Calculated properties

Formula	Space group	Case	Functional	Remark	Result	expt.
wurtzite-derived Zn₃MoN₄	-	-	GLLB-SC	-	effective mass of electrons 1.62 mₑ	-
demicheleite-(I) (BiSI)	-	neutral V_Bi center, pure-element reservoirs, 24-atom supercell	PET-OMat-S (machine-learned potential)	doubtful: it relaxed to a cell whose proportions differ from the given one's by over 8%	ΔEf 2.55 eV	-
Na2CdPb	F-43m	-	DFT-PBE	-	lattice parameter along the a axis 7.506 Å; density ρ 5.742 g/cc; mean nearest-neighbour distance 3.250 Å; shortest interatomic distance 3.250 Å	a = 7.39 Å (diffraction)
quartz (SiO₂)	P3₂21	(0001) surface plane, 5.5 Å thick	DFT (LDA)	doubtful: it includes the strain energy of another functional's geometry	surface energy σ 2.57 J m⁻²	SiO2 (quartz, P3121): mean surface energy = 0.78 J/m² (powder)
HgAg3	Pm-3m	(111) surface, 9.4 Å film	DFT (LDA)	-	E_vac − EF 4.98 eV	-
LiTiPO₅	Pnma	neutral V_O center (site 1 of 4), 32 atoms per supercell	hybrid DFT (HSE06)	-	theoretical widest DOS gap near the Fermi level EF 3.648 eV; theoretical HOMO-LUMO gap 3.648 eV	-
MgZnAl₄O₈	F4̄3m	-	DFT-PBEsol	-	density ρ 4.062 g/cc; mean nearest-neighbour distance 1.924 Å; lattice parameter along the a axis 8.105 Å; Mg–neighbour distance averaged over the 4 closest atoms 1.945 Å; Zn–neighbour distance averaged over the 4 closest atoms 1.950 Å	-
Sr₄Sb₄BiP₃	I4mm	-	DFT (r2SCAN)	-	mean density of states in a window of roughly ±0.4 eV centred on EF 0.229 states/eV per atom	-
CoC2N2S2	C2/m	-	DFT (LDA)	-	largest on-site spin moment 0.759 μ_B	ordered moment = 3.018 μB (for Co, 1.5 K, powder neutron diffraction)
Cd₂SnO₄	-	(010) film, slab thickness of about 10 Å	PBEsol+U	-	ionization potential 5.97 eV	-
Pb₄TeSSe₂ (1 1 0)	P4mm	15.4 Å thick	DFT-PBEsol	-	surface energy σ 0.22 J m⁻²	-
YInP₂	R3̄m	-	PET-OMat-S (machine-learned potential)	-	bulk elastic modulus 77 GPa	-